AgZnSb in F-43m, cubic by PET-OMAD-S (machine-learned potential) (remark: without LO-TO splitting) → highest Γ-point phonon frequency 145 cm^-1
chalcopyrite InCuS2 in I-42d, tetragonal by DFT (PBEsol) → arithmetic mean of the Voigt and Reuss shear moduli 26.57 GPa, Hill Young's modulus EH 71.36 GPa, elastic stiffness constant C11 96.15 GPa, elastic stiffness constant C12 64.69 GPa, elastic stiffness constant C13 65.75 GPa, elastic stiffness constant C33 97.22 GPa
shandite-type Sn2Ni3S2 in R-3m, rhombohedral, +1.2% [0001] uniaxial strain by DFT-LDA → atomic volume 15 Å3/atom; vs experiment: unstrained Sn2Ni3S2 (R-3m): volume 16.19 Å³/atom (diffraction)
auricupride (Cu3Au) by DFT (r2SCAN) → density of states within about 0.2 eV of the Fermi energy 0.277 states/eV per atom
rhombohedral Sb by DFT-LDA (remark: doubtful) → density of states within about 0.2 eV of the Fermi energy 0.087 states/eV per atom
CsK3F4 in Pm-3m by PET-OMAD-S (machine-learned potential) → atomic volume 21 Å3/atom
SiTiN2 in P4/nmm, tetragonal by DFT (PBEsol) → lowest Γ-point phonon frequency excluding acoustic modes (imaginary reported as negative) -261.0 cm^-1
O3-CoNaO2 by PBEsol+U → calculated energy gap 2.3 eV
ordered In0.5Al0.5N in R3m, rhombohedral, biaxially strained by -1% in the (0001) plane by DFT (PBEsol) → unit cell dimension a 3.265 Å, c-axis length 16.46 Å, ρ 5.567 g/cc, avg. NN distance rNN 1.944 Å, minimum first-shell coordination distance d_min of Al 1.860 Å, longest Al–neighbour distance in the first coordination sphere 1.968 Å
NiAs-type VP by PET-MAD-S 1.6 (machine-learned potential) → atomic volume 13 Å3/atom; vs experiment: volume 13.62 Å³/atom (diffraction)
PdCs2C2 in P-3m1, trigonal by DFT (PBE) → calculated energy gap 1.7 eV
NbFeSb in F-43m by DFT-LDA → atomic volume 17 Å3/atom
B1 NbC, +1.5% [001] uniaxial strain by PW91 → density of states within about 0.2 eV of the Fermi energy 0.368 states/eV per atom, average band velocity magnitude at EF 8.044 10⁵ m/s
D022 VAl3 in I4/mmm, +3% biaxial strain in the (001) plane by RPBE → average band velocity magnitude at EF 2.083 10⁵ m/s
Ba2N in R-3m, rhombohedral, biaxially strained by +1% in the (0001) plane by rVV10 → density of states within about 0.2 eV of the Fermi energy 0.645 states/eV per atom, average band velocity magnitude at EF 2.765 10⁵ m/s
Pt2RhIr in P3m1, trigonal by DFT (r2SCAN) → density of states within about 0.2 eV of the Fermi energy 1.401 states/eV per atom, average band velocity magnitude at EF 3.545 10⁵ m/s, arithmetic mean of the Voigt and Reuss shear moduli 96.62 GPa, Hill Young's modulus EH 261.0 GPa, elastic stiffness constant C11 480.1 GPa, elastic stiffness constant C12 211.2 GPa